NbSiC₂ in P3m1; PBEsol; a-axis lattice constant: 3.194 Å; unit-cell parameter c: 5.505 Å; crystallographic density D_x: 4.950 g/cm3; mean nearest-neighbor separation: 1.952 Å
Ge2Sn3 in R-3m; r2SCAN; atomic volume: 30 Å^3/atom
body-centered cubic niobium; PBE; electronic density of states near the Fermi level (within about 0.2 eV): 1.573 states/eV per atom; mean Fermi velocity ⟨v_F⟩: 5.429 10⁵ m/s
osbornite (titanium nitride), -0.75% (001) biaxial strain; GFN1-xTB (tight binding); atomic volume: 9 Å^3/atom; vs experiment: unstrained TiN (Fm-3m): volume 9.51 Å³/atom (diffraction)